{"formula": "manganese aluminum boride MAB phase(100)", "sg": "Cmmm, no. 65", "case": "7.2 Å thick", "xc": "GGA-PBE", "magnetic moment per atom [Bohr magnetons per atom]": 0.64}
{"formula": "CsCl-type AlFe(110)", "case": "8.0 Å thick", "xc": "GGA-PBEsol", "magnetic moment per atom [Bohr magnetons per atom]": 0.69}
{"formula": "nickel", "xc": "r²SCAN", "magnetic moment per atom [Bohr magnetons per atom]": 0.72, "measured": "saturation moment per atom = 0.616 μB (fcc, ground state, T = 0)"}
{"formula": "B20 manganese monosilicide(001)", "case": "6.7 Å thick", "xc": "r²SCAN", "magnetic moment per atom [Bohr magnetons per atom]": 1.07}
{"formula": "TiRuO4(010)", "sg": "Cmmm, no. 65", "case": "13.3 Å thick", "xc": "GGA-PBE", "magnetic moment per atom [Bohr magnetons per atom]": 0.22}
{"formula": "K2MgMnF6", "sg": "C2/m", "case": "(110) surface, 12.4 Å film", "xc": "r²SCAN", "magnetic moment per atom [Bohr magnetons per atom]": 0.50}
{"formula": "CdI2-type vanadium ditelluride", "case": "isolated sheet, 3-layer slab", "xc": "DFT-LDA", "magnetic moment per atom [Bohr magnetons per atom]": 0.00}
{"formula": "FeNi3", "sg": "Fm-3m, no. 225", "xc": "GGA-PBEsol", "magnetic moment per atom [Bohr magnetons per atom]": 1.09, "measured": "FeNi3 (Cu3Au type, Pm-3m): saturation moment per atom = 1.2 μB (0 K, ordered state)"}
{"formula": "CoRu(11-20)", "sg": "R-3m, no. 166", "case": "7.7 Å thick", "xc": "r²SCAN", "magnetic moment per atom [Bohr magnetons per atom]": 1.09}
{"formula": "MnWO4", "sg": "P2/c", "xc": "HSE", "magnetic moment per atom [Bohr magnetons per atom]": 0.83}
{"formula": "CoPd", "sg": "P-6m2, no. 187", "xc": "PBE+rVV10L", "magnetic moment per atom [Bohr magnetons per atom]": 1.12, "measured": "CoPd (Fm-3m): saturation moment per atom = 1.16 μB (extrapolated to 0 K and infinite field, magnetic induction)"}
{"formula": "C40 vanadium disilicide(0001)", "case": "12.6 Å thick", "xc": "DFT-LDA", "magnetic moment per atom [Bohr magnetons per atom]": 0.09}
{"formula": "cerium monotelluride", "sg": "Fm-3m, no. 225", "xc": "GGA-PBEsol", "magnetic moment per atom [Bohr magnetons per atom]": 0.44}
{"formula": "CoCu3", "sg": "Pm-3m", "xc": "revPBE", "magnetic moment per atom [Bohr magnetons per atom]": 0.30}
{"formula": "NiFe", "case": "(001) film, about 9 Å thick ({10-10} on the underlying hexagonal axes), with Ru for the outermost Fe", "xc": "r²SCAN", "magnetic moment per atom [Bohr magnetons per atom]": 1.37}
{"formula": "polar corundum GaFeO3", "xc": "SCAN", "remark": "not the ground state", "magnetic moment per atom [Bohr magnetons per atom]": 1.00, "measured": "GaFeO3 (orthorhombic Pc2_1n, Pna21): saturation moment per atom = 0.09 μB (ceramic, 5 K, vibrating sample magnetometry)"}